| compound | symmetry | theory | result | lab value |
|---|---|---|---|---|
| Cu2SbTe2 | P63/mmc | DFT-HSE06 | calculated electronic band gap 0.0 eV | - |
| Ba2YZrO6 | Fm-3m | DFT-r2SCAN | mean Ba Bader volume 24.2 Å^3; mean Y Bader volume 11.8 Å^3; mean Zr Bader volume 9.8 Å^3; mean O Bader volume 15.1 Å^3 | - |
| LaPtGeSi₂ | I4mm | DFT-r2SCAN | resistivity–mean free path product along the worst axis 45.5 ×10⁻¹⁶ Ω m² | - |
| CaAgZn2Ga2 | P-3m1 | DFT-r2SCAN | ħω_p 6.06 eV; √⟨v_F²⟩ 9.20 ×10⁵ m/s; ρ·λ 12.6 ×10⁻¹⁶ Ω m²; smallest principal plasma frequency 4.60 eV; ω_p,max 6.67 eV; ρλ product along the best axis 10.6 ×10⁻¹⁶ Ω m² | - |
| Ti2CoCu | Fm-3m | DFT-r2SCAN | Ti 3d orbital occupancy per atom 3.0; centroid of the occupied Ti 3d PDOS (E_F = 0) -2.03 eV; Co 3d orbital occupancy per atom 7.7; centroid of the occupied Co 3d PDOS (E_F = 0) -2.69 eV; Cu 3d orbital occupancy per atom 9.6; centroid of the occupied Cu 3d PDOS (E_F = 0) -3.68 eV | - |
| CeY2S5 | Cmcm | r²SCAN+rVV10 | calculated minimum direct energy gap 1.00 eV | - |
| NaSc₂PaS₆ | R3 | r²SCAN shifted to the HSE06 gap | ordinary refractive index at 589 nm 2.73; refractive index n in the crystallographic c direction at λ = 589 nm 2.71 | - |
| α-cadmium diphosphide | - | r²SCAN shifted to the HSE06 gap | long-wavelength refractive index 2.89; optical dielectric constant 8.34; real refractive index (589 nm) 3.25; birefringence in the long-wavelength limit 0.079; birefringence value (Δn) at λ = 589 nm 0.115; photon energy at which the direct absorption coefficient reaches 1 μm⁻¹ 2.48 eV | CdP2 (P43212): refractive index 3.281 (single crystal, at 632.8 nm, along c, 293 K); CdP2 (tetragonal): electronic permittivity 7.7 (single crystal, along c, 300 K, infrared reflectivity oscillator fit) |
| Ca₄Pd₂N | I4/mmm | DFT-r2SCAN | bandwidth of hyperbolic dispersion 0.00 eV; mean interband ε″ (800–2500 nm) 5.2 | - |
| Co5Ni4Ir | P1 | DFT-r2SCAN | 11 component of the elastic stiffness tensor in Voigt notation 369 GPa; 12 component of the elastic stiffness tensor in Voigt notation 143 GPa; 13 component of the elastic stiffness tensor in Voigt notation 203 GPa; 22 component of the elastic stiffness tensor in Voigt notation 404 GPa; 23 component of the elastic stiffness tensor in Voigt notation 150 GPa; 33 component of the elastic stiffness tensor in Voigt notation 319 GPa | - |
| SrMgPt | Pnma | DFT-r2SCAN | partial DOS of Sr 4d states at E_F per eV and Sr atom 0.34; partial DOS of Pt 5d states at E_F per eV and Pt atom 0.096 | - |
| CoPt12Zn3 | P4/mmm | DFT-r2SCAN | mean Co Bader volume 9.7 Å^3; mean Pt Bader volume 16.4 Å^3; mean Zn Bader volume 9.7 Å^3 | - |
| Mg₂AgGa₂ | C2/m | DFT-r2SCAN | bare Drude plasma energy 6.52 eV; lowest bare plasma energy over all polarisations 5.76 eV; energy of the lowest-lying plasmon 12.32 eV; localised surface plasmon Q factor (−ε_1/ε_2) for 633 nm light 0.19; fraction of incident sunlight absorbed by an opaque specimen 28 %; visible light transmittance of a 10 nm film 15 % | - |
| PbAl2I2Br6 | C2/m | r²SCAN+rVV10 | m_e* (DOS) 1.0 m_0; effective DOS N_c (T = 300 K) 2.5e+19 cm⁻³; energy difference between the first and second conduction bands 0.45 eV; effective mass of holes 4.4 m_0; density-of-states mass m_d* for holes 11 m_0; valence band effective density of states N_v at 300 K 9.3e+20 cm⁻³ | - |
| K₂PaS₃ | C2/m | r²SCAN+rVV10 | atomic volume 28 A^3/atom | - |
| Ba8Rh2N | C2/m | r²SCAN+rVV10 | magnetization 0.015 T; Fermi-level spin polarization -1 % | - |